Calculated properties

Al2B2N3Sb (space group P3m1) (at 10 GPa) was studied in RPBE, where its theoretical band gap equals 0.0 eV. Within MACE-MPA-0 (machine-learned potential), LiRhNiBi (space group F-43m) (remark: without LO-TO splitting) is found to have a highest zone-center phonon frequency of 326 cm⁻¹. Within PBEsol, ordered Zr₀.₅Ti₀.₅O₂ (space group #119) is found to have a formation energy of -3.3 eV per atom. Measurements on ZrTiO4 (alloy, Pbcn) find a formation enthalpy of -2024 kJ/mol (298 K, oxide-melt solution calorimetry). Within SCAN, SnHf₃O₈ (space group #25) is found to have a mean electron effective mass of 0.46 electron masses. NbTa₂C₃ (space group #71) was studied in PBEsol, where its density of states within about 0.2 eV of the Fermi level equals 0.312 states/eV per atom. Within GW (G₀W₀@PBE), MgSrBr₄ (space group #123) is found to have a theoretical smallest direct gap of 3.877 eV. Within PBEsol, Cd₂SnMgSe₄ (space group #12) (at 12 GPa) is found to have a volume of 20 Å³ per atom. AlB₃As₄ (space group #44) was studied in PBE+D3(BJ), where its formation energy equals 0.6 eV per atom. tetragonal perovskite BTO was studied in PBE, where its theoretical band gap equals 1.8 eV. As measured, it has a band gap of 3.2 eV. ordered Cd₀.₅Mg₀.₂₅Zn₀.₂₅S₀.₅Se₀.₅ (space group #42) (-2.4% uniaxial strain along [010]) was studied in PBE, where its theoretical smallest direct gap equals 1.310 eV. Within revTPSS, InB₅N₆ (space group #189) (remark: doubtful: it includes the strain energy of another functional's geometry) is found to have a formation energy of -0.6 eV per atom. PbCdSe2 (space group P3m1) was studied in HSE06, where its theoretical band gap equals 1.6 eV. Within PBE, Cu₂SiO₄ (space group #121) is found to have a theoretical band gap of 0.0 eV. Within r²SCAN+rVV10, GeScGa₃Te₇ (space group #156) is found to have a theoretical band gap of 0.0 eV. Within SevenNet-l3i5 (machine-learned potential), GaAl2N3 (space group Cm) (-3.6% uniaxial strain along [100], other dimensions held) is found to have an energy relative to the unstrained cell of 15.26 meV/atom and a uniaxial stress, positive in tension of -12.61 GPa. Within PBE, Sr3Ni2O5 (space group Immm) (-1.2% biaxial strain in the (100) plane) is found to have a longest distance from Ni to its first shell of neighbours of 1.932 Å and a strain normal to the (100) plane of 0.883 %. Within MACE-MPA-0 (machine-learned potential), TaHfC₂ (space group #10) is found to have a bulk modulus of 335 GPa. alpha-germanium monotelluride was studied in PBE, where its volume equals 28 Å³ per atom. Experimentally, GeTe (Fm-3m) has a volume of 27.16 Å³/atom (diffraction). Within PET-OMat-S (machine-learned potential), In₂Pd₃ (space group #166) is found to have a lowest optical phonon at the zone centre (negative if imaginary) of 57.77 cm⁻¹. Within AM05, RuSi₂ (space group #225) (on the lattice of CoSi2) is found to have a density of states within about 0.2 eV of the Fermi level of 0.574 states/eV per atom and a mean Fermi velocity of 6.676 10⁵ m/s. Zr₂HfCN₂ (space group #5) was studied in PBE, where its volume equals 12 Å³ per atom. Within PBEsol, ordered ZnS₀.₅Se₀.₂₅Te₀.₂₅ (space group #156) (+1.5% uniaxial strain along [0001]) is found to have a theoretical band gap of 0.2 eV. Within optB88-vdW, high-temperature Ir₂LaSi₂ (+2% uniaxial strain along [001]) is found to have a theoretical band gap of 0.0 eV. In experiments on unstrained Ir2LaSi2 (P4/nmm), the band gap is 0 eV (a metal, no gap). Within PBE, orthorhombic calcium chloride (space group #58) is found to have a volume of 29 Å³ per atom. Measurements on it find a volume of 28.09 Å³/atom (diffraction). Within rev-vdW-DF2, h-BN (space group P63/mmc) (at 6 GPa) is found to have a lattice constant a of 2.497 Å, a lattice constant c of 5.942 Å, a density of 2.569 g/cm³, a mean distance to the nearest neighbour of 1.442 Å, a shortest distance from N to its first shell of neighbours of 1.442 Å and a longest distance from N to its first shell of neighbours of 1.442 Å. Experiment gives BN (h-BN, P63/mmc) at ambient pressure a density of 2.27 g/cm³. Experiment gives BN (hexagonal, P63/mmc) at ambient pressure a = 2.5, c = 6.66 Å (298 K). NiPtMo₂Si₄ (space group #6) was studied in PBEsol, where its volume equals 14 Å³ per atom. Within HSE06, TiCuLi₂NaSe₄ (space group #111) (-3% biaxial strain in the (001) plane) is found to have a theoretical smallest direct gap of 2.949 eV. Within TASK, MoSSe (space group #186) (+0.75% biaxial strain in the (0001) plane) is found to have a theoretical band gap of 0.9 eV. Experiment gives MoSSe (P3m1) an optical gap of 1.68 eV (film, 1 layer, photoluminescence). Al₃Ga₂InN₆ (space group #6) was studied in PBEsol (remark: without LO-TO splitting), where its highest zone-center phonon frequency equals 749 cm⁻¹. In₆Ag₄Rb (space group #187) was studied in SevenNet-l3i5 (machine-learned potential), where its volume equals 25 Å³ per atom. Al₂Zr₄CN (space group #164) (on the lattice of Ti4Al2CN) was studied in PBEsol, where its density of states within about 0.2 eV of the Fermi level equals 0.489 states/eV per atom. MgCuLa₂ (space group #123) was studied in PBE, where its density equals 5.477 g/cm³, its mean distance to the nearest neighbour equals 3.238 Å, its lattice constant a equals 3.783 Å, its lattice constant c equals 7.747 Å and its mean distance from the Mg site to its 14 nearest neighbours equals 3.605 Å.